Simulation summary

r2SCAN run on scheelite-type SrMoO4 (I41/a) finished: ρ_calc = 4.671 g/cm^3, average nearest-neighbor distance ⟨dNN⟩ = 1.912 Å, lattice parameter a = 5.420 Å, c lattice constant = 11.98 Å, mean separation ⟨d⟩ between molybdenum and its 4 closest neighbors = 1.778 Å; vs observed: density 4.701 g/cm³ (tetragonal, 298 K), a = 5.395, c = 12.026 Å (diffraction)
r2SCAN run on Na2AsPS4 (P1) finished: ρ_calc = 2.485 g/cm^3, average nearest-neighbor distance ⟨dNN⟩ = 2.311 Å, lattice parameter a = 5.600 Å, cell length b = 5.762 Å, c lattice constant = 6.829 Å, mean separation ⟨d⟩ between arsenic and its 3 closest neighbors = 2.292 Å
r2SCAN run on Ti3Zr (Pmm2) finished: ρ_calc = 5.162 g/cm^3, average nearest-neighbor distance ⟨dNN⟩ = 2.936 Å, lattice parameter a = 3.037 Å, cell length b = 4.764 Å, c lattice constant = 5.223 Å, mean distance between the titanium site and the 12 closest atoms = 2.987 Å
r2SCAN run on Y4ZrSc3P4 (C2/m) finished: ρ_calc = 4.674 g/cm^3, average nearest-neighbor distance ⟨dNN⟩ = 2.864 Å, lattice parameter a = 5.720 Å, cell length b = 15.33 Å, c lattice constant = 5.720 Å, conventional unit-cell parameter β = 90.09 degrees
r2SCAN run on ZrCu6Al (P4/mmm) finished: ρ_calc = 7.764 g/cm^3, average nearest-neighbor distance ⟨dNN⟩ = 2.566 Å, mean distance between the copper site and the 12 closest atoms = 2.680 Å
r2SCAN run on KRhTe2 (P-3m1) finished: ρ_calc = 5.834 g/cm^3, average nearest-neighbor distance ⟨dNN⟩ = 2.901 Å, lattice parameter a = 4.100 Å, c lattice constant = 7.767 Å, mean distance between the potassium site and the 8 closest atoms = 3.599 Å
r2SCAN run on ZrVW4 (F-43m) finished: ρ_calc = 13.89 g/cm^3, average nearest-neighbor distance ⟨dNN⟩ = 2.796 Å, lattice parameter a = 7.486 Å, mean distance between the vanadium site and the 16 closest atoms = 3.138 Å
r2SCAN run on Ba2MgAs2 (Cmc2_1) finished: ρ_calc = 4.550 g/cm^3, average nearest-neighbor distance ⟨dNN⟩ = 2.934 Å, lattice parameter a = 4.599 Å, cell length b = 17.39 Å, c lattice constant = 8.193 Å, mean radius of the first coordination shell around the arsenic site = 3.143 Å
r2SCAN run on CaZnAl2 (R-3m) finished: ρ_calc = 3.008 g/cm^3, average nearest-neighbor distance ⟨dNN⟩ = 2.724 Å, lattice parameter a = 4.248 Å, c lattice constant = 16.89 Å, mean distance between the aluminum site and the 3 closest atoms = 2.558 Å
r2SCAN run on LiRhAl2 (Fm-3m) finished: ρ_calc = 5.053 g/cm^3, average nearest-neighbor distance ⟨dNN⟩ = 2.595 Å, lattice parameter a = 5.994 Å, mean distance between the rhodium site and the 8 closest atoms = 2.595 Å; vs observed: a = 5.977 Å (diffraction)
r2SCAN run on Ba3SrHf2Se8 (C2) finished: ρ_calc = 5.203 g/cm^3, average nearest-neighbor distance ⟨dNN⟩ = 2.700 Å, lattice parameter a = 11.36 Å, cell length b = 8.069 Å, c lattice constant = 10.37 Å, conventional unit-cell parameter β = 91.61 degrees
HSE06 run on BaZrAs2O8 (C2/m) finished: ρ_calc = 4.294 g/cm^3, average nearest-neighbor distance ⟨dNN⟩ = 1.801 Å, lattice parameter a = 8.758 Å, cell length b = 5.592 Å, c lattice constant = 8.006 Å, conventional unit-cell parameter β = 92.58 degrees
PBEsol run on SrZn5 (P6/mmm) finished: ρ_calc = 6.059 g/cm^3, average nearest-neighbor distance ⟨dNN⟩ = 2.664 Å, lattice parameter a = 4.256 Å, c lattice constant = 7.243 Å, mean radius of the first coordination shell around the zinc site = 2.918 Å; vs observed: a = 5.549, c = 4.283 Å (D2d)
r2SCAN run on BaCa (Cmmm) finished: ρ_calc = 2.784 g/cm^3, average nearest-neighbor distance ⟨dNN⟩ = 4.099 Å, lattice parameter a = 5.052 Å, cell length b = 6.456 Å, c lattice constant = 6.487 Å, mean distance between the calcium site and the 8 closest atoms = 4.105 Å
r2SCAN run on Sr2CuAg (P4/mmm) finished: ρ_calc = 5.144 g/cm^3, average nearest-neighbor distance ⟨dNN⟩ = 3.291 Å, lattice parameter a = 3.818 Å, c lattice constant = 7.676 Å, mean distance between the copper site and the 8 closest atoms = 3.270 Å
r2SCAN run on Mg3HfTi2Ir3Al3 (Imm2) finished: ρ_calc = 8.999 g/cm^3, average nearest-neighbor distance ⟨dNN⟩ = 2.682 Å, lattice parameter a = 4.437 Å, cell length b = 13.30 Å, c lattice constant = 6.284 Å, mean separation ⟨d⟩ between titanium and its 8 closest neighbors = 2.692 Å
r2SCAN+D3(BJ) run on gallium oxychloride (P2_1/m) finished: ρ_calc = 3.689 g/cm^3, average nearest-neighbor distance ⟨dNN⟩ = 1.957 Å, lattice parameter a = 5.583 Å, cell length b = 3.339 Å, c lattice constant = 6.367 Å, conventional unit-cell parameter β = 113.2 degrees
r2SCAN run on SnPtTe4 (P2/m) finished: ρ_calc = 7.947 g/cm^3, average nearest-neighbor distance ⟨dNN⟩ = 2.803 Å, lattice parameter a = 5.246 Å, cell length b = 4.097 Å, c lattice constant = 8.041 Å, conventional unit-cell parameter β = 94.93 degrees
r2SCAN+D3(BJ) run on niobium diselenide (C2/m) finished: ρ_calc = 6.344 g/cm^3, average nearest-neighbor distance ⟨dNN⟩ = 2.599 Å, mean separation ⟨d⟩ between niobium and its 4 closest neighbors = 2.599 Å; vs observed: NbSe2 (hexagonal, P63/mmc): density 6.3 g/cm³ (298 K)
HSE06 run on Cs2NaAuO (P4/mmm) finished: ρ_calc = 5.056 g/cm^3, average nearest-neighbor distance ⟨dNN⟩ = 2.861 Å, lattice parameter a = 6.084 Å, c lattice constant = 4.452 Å, mean distance between the cesium site and the 2 closest atoms = 3.042 Å
r2SCAN run on TaNb3B2C2 (Cm) finished: ρ_calc = 9.611 g/cm^3, average nearest-neighbor distance ⟨dNN⟩ = 2.106 Å, lattice parameter a = 6.567 Å, cell length b = 6.205 Å, c lattice constant = 4.589 Å, conventional unit-cell parameter β = 111.0 degrees
r2SCAN run on Na2In4ICl5 (C2/m) finished: ρ_calc = 3.760 g/cm^3, average nearest-neighbor distance ⟨dNN⟩ = 2.942 Å, lattice parameter a = 7.347 Å, cell length b = 14.22 Å, c lattice constant = 7.367 Å, conventional unit-cell parameter β = 111.7 degrees
r2SCAN run on CdIn2GeO6 (R-3) finished: ρ_calc = 6.969 g/cm^3, average nearest-neighbor distance ⟨dNN⟩ = 1.987 Å, lattice parameter a = 5.530 Å, c lattice constant = 13.79 Å, mean distance between the germanium site and the 6 closest atoms = 1.910 Å
r2SCAN run on Pd3PtSi8 (Pm-3m) finished: ρ_calc = 6.389 g/cm^3, average nearest-neighbor distance ⟨dNN⟩ = 2.497 Å, lattice parameter a = 5.770 Å, mean distance between the platinum site and the 8 closest atoms = 2.507 Å
r2SCAN run on MoCu (Amm2) finished: ρ_calc = 9.629 g/cm^3, average nearest-neighbor distance ⟨dNN⟩ = 2.576 Å, lattice parameter a = 3.926 Å, cell length b = 7.622 Å, c lattice constant = 7.352 Å, mean distance between the copper site and the 12 closest atoms = 2.694 Å
r2SCAN run on MgCu3 (I4/mmm) finished: ρ_calc = 6.905 g/cm^3, average nearest-neighbor distance ⟨dNN⟩ = 2.628 Å, lattice parameter a = 3.744 Å, c lattice constant = 7.376 Å, mean distance between the copper site and the 12 closest atoms = 2.634 Å
r2SCAN run on Fe3Pt3Sb2As (P-6) finished: ρ_calc = 11.22 g/cm^3, average nearest-neighbor distance ⟨dNN⟩ = 2.522 Å, lattice parameter a = 6.636 Å, c lattice constant = 4.157 Å, mean distance between the platinum site and the 10 closest atoms = 2.818 Å
r2SCAN run on Y2InCu3 (P4mm) finished: ρ_calc = 6.942 g/cm^3, average nearest-neighbor distance ⟨dNN⟩ = 2.746 Å, lattice parameter a = 3.337 Å, c lattice constant = 10.38 Å, mean distance between the indium site and the 14 closest atoms = 3.250 Å
r2SCAN run on In2Sc3P2N3 (C2/m) finished: ρ_calc = 4.964 g/cm^3, average nearest-neighbor distance ⟨dNN⟩ = 2.307 Å, lattice parameter a = 11.36 Å, cell length b = 3.313 Å, c lattice constant = 9.196 Å, conventional unit-cell parameter β = 115.0 degrees
r2SCAN run on KYS2 (R-3m) finished: ρ_calc = 3.081 g/cm^3, average nearest-neighbor distance ⟨dNN⟩ = 2.872 Å, lattice parameter a = 4.043 Å, c lattice constant = 21.95 Å, mean distance between the potassium site and the 6 closest atoms = 3.189 Å; vs observed: a = 4.022, c = 21.856 Å (NaFeO2 type)
r2SCAN run on SnSbAsO6 (P312) finished: ρ_calc = 5.680 g/cm^3, average nearest-neighbor distance ⟨dNN⟩ = 1.941 Å, lattice parameter a = 5.106 Å, c lattice constant = 5.328 Å, mean distance between the antimony site and the 6 closest atoms = 1.991 Å
r2SCAN run on BaY3Al8 (P3m1) finished: ρ_calc = 4.005 g/cm^3, average nearest-neighbor distance ⟨dNN⟩ = 2.942 Å, lattice parameter a = 5.667 Å, c lattice constant = 9.239 Å, mean distance between the yttrium site and the 16 closest atoms = 3.342 Å